r2SCAN+rVV10 gives RbTlGe2Te3 (space group P2_13) a volume per atom of 35 Å³/atom.
r2SCAN+rVV10 gives NaCu2Se2 (space group Amm2) a volume per atom of 20 Å³/atom.
r2SCAN+rVV10 gives MgMo2Se7 (space group P2_1) a volume per atom of 23 Å³/atom.
r2SCAN meta-GGA predicts that Ba3V4Ag3 (space group P-1) has a volume per atom of 28 Å³/atom.
r2SCAN meta-GGA gives ZnAlN (space group P3m1) a volume per atom of 12 Å³/atom.
r2SCAN+rVV10 predicts that LaMg2MnGaP4 (space group Pnma) has a volume per atom of 22 Å³/atom.
r2SCAN meta-GGA gives NaMn3CrTe5 (space group Ama2) a volume per atom of 25 Å³/atom.
r2SCAN meta-GGA gives Rh2VO6 (space group P4_2/mnm) a volume per atom of 10 Å³/atom.
r2SCAN meta-GGA predicts that CsAgI2 (space group C2/c) has a volume per atom of 46 Å³/atom.
r2SCAN meta-GGA predicts that MgVBe2 (space group P2/m) has a volume per atom of 13 Å³/atom.
r2SCAN+rVV10 gives Nb4P3N (space group C2/m) a volume per atom of 15 Å³/atom.
r2SCAN meta-GGA predicts that Ru2SiO6 (space group P2_1) has a volume per atom of 11 Å³/atom.
r2SCAN meta-GGA predicts that Ta3Mo2C3 (space group I4/mmm) (no spin) has a volume per atom of 12 Å³/atom.
r2SCAN meta-GGA predicts that Ti5Si3 (space group I4/mcm) has a volume per atom of 15 Å³/atom. As measured, Ti5Si3 (P63/mcm) has a volume of 15.57 Å³/atom (diffraction).
r2SCAN meta-GGA gives ScNi4Al3 (space group R-3m) a volume per atom of 13 Å³/atom.
r2SCAN meta-GGA predicts that Hf2NbFe (space group P4/nmm) has a volume per atom of 18 Å³/atom.
r2SCAN meta-GGA gives pyrite CoS2 a volume per atom of 14 Å³/atom. In the lab, CoS2 (Pa-3) shows a volume of 14.16 Å³/atom (295 K, diffraction).
r2SCAN+rVV10 gives La2Sn2O5 (space group P2/c) a volume per atom of 18 Å³/atom.
r2SCAN meta-GGA gives CoPd3 (space group P-6m2) a volume per atom of 14 Å³/atom.
r2SCAN+rVV10 gives PbZr3O2 (space group P-4m2) a volume per atom of 17 Å³/atom.
r2SCAN meta-GGA gives ZnAl2Si2 (space group Pmma) a volume per atom of 17 Å³/atom.
r2SCAN+U gives CuMgFeO3 (space group P2/m) a volume per atom of 11 Å³/atom.
r2SCAN+rVV10 predicts that LuMgTiH7 (space group P4mm) has a volume per atom of 8 Å³/atom.
r2SCAN meta-GGA gives In4Hf3O12 (space group R3) a volume per atom of 12 Å³/atom.